Computed values

Calculations on tetragonal CoRu3WTi3 (P4mm, no. 99) with DFT (PBEsol) yield an elastic stiffness coefficient c44 of 100.1 GPa, a Hill-averaged Poisson ratio of 0.326, a polycrystalline longitudinal sound velocity of 5.888 km/s, a polycrystalline transverse sound velocity of 2.994 km/s and a θD from the mean sound velocity of 415.6 K.
With MACE-MPA-0 (machine-learned potential), we obtain for hexagonal Ru2SrO6 (P6_3/mcm, no. 193) an elastic stiffness coefficient c44 of 19.45 GPa, a Hill-averaged Poisson ratio of 0.346, a polycrystalline longitudinal sound velocity of 4.877 km/s, a polycrystalline transverse sound velocity of 2.366 km/s and a θD from the mean sound velocity of 323.0 K.
With PET-MAD-S 1.6 (machine-learned potential), we obtain for tetragonal Sr2AgLiTe2F2 (P-4m2, no. 115) an elastic stiffness coefficient c44 of 26.79 GPa, a Hill-averaged Poisson ratio of 0.287, a polycrystalline longitudinal sound velocity of 3.849 km/s, a polycrystalline transverse sound velocity of 2.104 km/s and a θD from the mean sound velocity of 247.4 K.
Calculations on fcc Rh with DFT (PBEsol) yield an elastic stiffness coefficient c44 of 213.3 GPa, a Hill-averaged Poisson ratio of 0.253, a polycrystalline longitudinal sound velocity of 6.475 km/s, a polycrystalline transverse sound velocity of 3.722 km/s and a θD from the mean sound velocity of 516.9 K. When it is measured, the C44 is 184 GPa (fcc, 300 K), the Poisson's ratio is 0.26 (fcc), the longitudinal speed of sound is 6190 m/s, the transverse speed of sound is 3.64 km/s and the Debye temperature is 528.6 K (polycrystal, calorimetric, adiabatic calorimetry at 1.4-4.2 K).
With PET-MAD-S 1.6 (machine-learned potential), we obtain for tetragonal PbSr4S5 (I4/m, no. 87) an elastic stiffness coefficient c44 of 25.41 GPa, a Hill-averaged Poisson ratio of 0.236, a polycrystalline longitudinal sound velocity of 4.765 km/s, a polycrystalline transverse sound velocity of 2.800 km/s and a θD from the mean sound velocity of 306.3 K.
Calculations on rhombohedral Ag4Nb (R-3m, no. 166) with PET-OMat-S (machine-learned potential) yield an elastic stiffness coefficient c44 of 26.29 GPa, a Hill-averaged Poisson ratio of 0.403, a polycrystalline longitudinal sound velocity of 3.598 km/s, a polycrystalline transverse sound velocity of 1.450 km/s and a θD from the mean sound velocity of 186.9 K.
With PET-OMat-S (machine-learned potential), we obtain for tetragonal Mg2PdY3 (P4/mmm, no. 123) an elastic stiffness coefficient c44 of 27.51 GPa, a Hill-averaged Poisson ratio of 0.316, a polycrystalline longitudinal sound velocity of 4.115 km/s, a polycrystalline transverse sound velocity of 2.132 km/s and a θD from the mean sound velocity of 242.1 K.
Calculations on tetragonal Au3Sc5 (P4/mmm, no. 123) with MACE-MPA-0 (machine-learned potential) yield an elastic stiffness coefficient c44 of 41.16 GPa, a Hill-averaged Poisson ratio of 0.286, a polycrystalline longitudinal sound velocity of 3.401 km/s, a polycrystalline transverse sound velocity of 1.863 km/s and a θD from the mean sound velocity of 223.8 K.
With MACE-MPA-0 (machine-learned potential), we obtain for tetragonal TcBa2O4 (I4/mmm, no. 139) an elastic stiffness coefficient c44 of 37.13 GPa, a Hill-averaged Poisson ratio of 0.294, a polycrystalline longitudinal sound velocity of 4.688 km/s, a polycrystalline transverse sound velocity of 2.533 km/s and a θD from the mean sound velocity of 335.6 K.
With PET-OMat-S (machine-learned potential), we obtain for tetragonal AlGa4Co5 (P4/mmm, no. 123) an elastic stiffness coefficient c44 of 108.6 GPa, a Hill-averaged Poisson ratio of 0.330, a polycrystalline longitudinal sound velocity of 5.568 km/s, a polycrystalline transverse sound velocity of 2.808 km/s and a θD from the mean sound velocity of 410.5 K.
Calculations on Mn2FePtNi2 (P3m1) with PET-OMat-S (machine-learned potential) yield an elastic stiffness coefficient c44 of 38.56 GPa, a Hill-averaged Poisson ratio of 0.381, a polycrystalline longitudinal sound velocity of 4.167 km/s, a polycrystalline transverse sound velocity of 1.829 km/s and a θD from the mean sound velocity of 263.2 K.
Calculations on trigonal Sn2Sc6N (P-3m1, no. 164) with SevenNet-0 (machine-learned potential) yield an elastic stiffness coefficient c44 of 13.02 GPa, a Hill-averaged Poisson ratio of 0.399, a polycrystalline longitudinal sound velocity of 4.669 km/s, a polycrystalline transverse sound velocity of 1.912 km/s and a θD from the mean sound velocity of 237.3 K.
With SevenNet-0 (machine-learned potential), we obtain for tetragonal NiCo9Ta2 (P4/mmm, no. 123) an elastic stiffness coefficient c44 of 97.17 GPa, a Hill-averaged Poisson ratio of 0.355, a polycrystalline longitudinal sound velocity of 5.124 km/s, a polycrystalline transverse sound velocity of 2.431 km/s and a θD from the mean sound velocity of 358.9 K.
With MACE-MPA-0 (machine-learned potential), we obtain for tetragonal WMoB (P4/mbm, no. 127) an elastic stiffness coefficient c44 of 158.7 GPa, a Hill-averaged Poisson ratio of 0.296, a polycrystalline longitudinal sound velocity of 6.348 km/s, a polycrystalline transverse sound velocity of 3.415 km/s and a θD from the mean sound velocity of 493.0 K.
Calculations on trigonal AuPdSb2 (P-3m1, no. 164) (at 2 GPa) with SevenNet-l3i5 (machine-learned potential) yield an elastic stiffness coefficient c44 of 12.50 GPa, a Hill-averaged Poisson ratio of 0.433, a polycrystalline longitudinal sound velocity of 3.399 km/s, a polycrystalline transverse sound velocity of 1.168 km/s and a θD from the mean sound velocity of 140.6 K.
Calculations on RbMg4Sb3 (P4/mmm) with SevenNet-0 (machine-learned potential) yield an elastic stiffness coefficient c44 of 6.12 GPa, a Hill-averaged Poisson ratio of 0.288, a polycrystalline longitudinal sound velocity of 2.896 km/s, a polycrystalline transverse sound velocity of 1.581 km/s and a θD from the mean sound velocity of 165.2 K.
With PET-OMat-S (machine-learned potential), we obtain for rhombohedral Pd3NiCo4 (R-3m, no. 166) an elastic stiffness coefficient c44 of 71.79 GPa, a Hill-averaged Poisson ratio of 0.296, a polycrystalline longitudinal sound velocity of 5.309 km/s, a polycrystalline transverse sound velocity of 2.860 km/s and a θD from the mean sound velocity of 406.9 K.
With SevenNet-0 (machine-learned potential), we obtain for Fe2MnPdNi4 (P4/mmm) an elastic stiffness coefficient c44 of 64.58 GPa, a Hill-averaged Poisson ratio of 0.356, a polycrystalline longitudinal sound velocity of 4.800 km/s, a polycrystalline transverse sound velocity of 2.268 km/s and a θD from the mean sound velocity of 331.9 K.
Calculations on tetragonal GaInAs2 (P-4m2, no. 115) (on the lattice of InGaSb2) with DFT (PBEsol) yield an elastic stiffness coefficient c44 of 26.56 GPa, a Hill-averaged Poisson ratio of 0.030, a polycrystalline longitudinal sound velocity of 3.338 km/s, a polycrystalline transverse sound velocity of 2.324 km/s and a θD from the mean sound velocity of 237.9 K.
With PET-OMat-S (machine-learned potential), we obtain for tetragonal Pt12NbZrSb2 (I4/mmm, no. 139) an elastic stiffness coefficient c44 of 64.56 GPa, a Hill-averaged Poisson ratio of 0.379, a polycrystalline longitudinal sound velocity of 3.818 km/s, a polycrystalline transverse sound velocity of 1.686 km/s and a θD from the mean sound velocity of 221.6 K.
Calculations on hexagonal HfSc2CdO6 (P-6m2, no. 187) with SevenNet-0 (machine-learned potential) yield an elastic stiffness coefficient c44 of 37.84 GPa and a Hill-averaged Poisson ratio of 0.421.
With SevenNet-l3i5 (machine-learned potential), we obtain for CeZnCd (P63/mmc) an elastic stiffness coefficient c44 of 28.27 GPa, a Hill-averaged Poisson ratio of 0.279, a polycrystalline longitudinal sound velocity of 3.518 km/s, a polycrystalline transverse sound velocity of 1.948 km/s and a θD from the mean sound velocity of 227.7 K.
Calculations on hexagonal InCdLa (P6_3mc, no. 186) with PET-MAD-S 1.6 (machine-learned potential) yield an elastic stiffness coefficient c44 of 38.89 GPa, a Hill-averaged Poisson ratio of 0.265, a polycrystalline longitudinal sound velocity of 3.761 km/s, a polycrystalline transverse sound velocity of 2.126 km/s and a θD from the mean sound velocity of 233.1 K.
With r2SCAN meta-GGA, we obtain for Ti2CoCu (I4/mmm) (remark: doubtful) an elastic stiffness coefficient c44 of 87.61 GPa, a Hill-averaged Poisson ratio of 0.307, a polycrystalline longitudinal sound velocity of 5.727 km/s, a polycrystalline transverse sound velocity of 3.022 km/s and a θD from the mean sound velocity of 420.0 K.
Calculations on tetragonal Ga3RuLa (I4mm, no. 107) with PET-OMat-S (machine-learned potential) yield an elastic stiffness coefficient c44 of 13.54 GPa, a Hill-averaged Poisson ratio of 0.407, a polycrystalline longitudinal sound velocity of 3.529 km/s, a polycrystalline transverse sound velocity of 1.397 km/s and a θD from the mean sound velocity of 172.7 K.
With MACE-MPA-0 (machine-learned potential), we obtain for tetragonal PtCo8 (I4/mmm, no. 139) an elastic stiffness coefficient c44 of 144.7 GPa, a Hill-averaged Poisson ratio of 0.275, a polycrystalline longitudinal sound velocity of 5.788 km/s, a polycrystalline transverse sound velocity of 3.225 km/s and a θD from the mean sound velocity of 473.0 K.
With MACE-MPA-0 (machine-learned potential), we obtain for MnPdGa2 (P4/mmm) (remark: not the ground state) an elastic stiffness coefficient c44 of 55.93 GPa, a Hill-averaged Poisson ratio of 0.396, a polycrystalline longitudinal sound velocity of 4.088 km/s, a polycrystalline transverse sound velocity of 1.699 km/s and a θD from the mean sound velocity of 234.9 K.
Calculations on rhombohedral V5C3P2 (R-3m, no. 166) with PET-OMAD-S (machine-learned potential) yield an elastic stiffness coefficient c44 of 204.7 GPa, a Hill-averaged Poisson ratio of 0.255, a polycrystalline longitudinal sound velocity of 8.546 km/s, a polycrystalline transverse sound velocity of 4.899 km/s and a θD from the mean sound velocity of 743.4 K.
With r2SCAN meta-GGA, we obtain for cubic CuCoIrNb (F-43m, no. 216) an elastic stiffness coefficient c44 of 122.3 GPa and a Hill-averaged Poisson ratio of 0.403.
With PET-MAD-S 1.6 (machine-learned potential), we obtain for Na5HCl4 (I4/mmm) an elastic stiffness coefficient c44 of 13.80 GPa, a Hill-averaged Poisson ratio of 0.239, a polycrystalline longitudinal sound velocity of 4.892 km/s, a polycrystalline transverse sound velocity of 2.865 km/s and a θD from the mean sound velocity of 342.9 K.
With MACE-MPA-0 (machine-learned potential), we obtain for tetragonal GaMnNb (I4mm, no. 107) an elastic stiffness coefficient c44 of 70.24 GPa, a Hill-averaged Poisson ratio of 0.347, a polycrystalline longitudinal sound velocity of 4.861 km/s, a polycrystalline transverse sound velocity of 2.352 km/s and a θD from the mean sound velocity of 321.9 K.
Calculations on tetragonal Ni2PtCo3 (I4_1/amd, no. 141) with EAM (force field) yield an elastic stiffness coefficient c44 of 100.1 GPa, a Hill-averaged Poisson ratio of 0.350, a polycrystalline longitudinal sound velocity of 4.801 km/s, a polycrystalline transverse sound velocity of 2.303 km/s and a θD from the mean sound velocity of 342.3 K.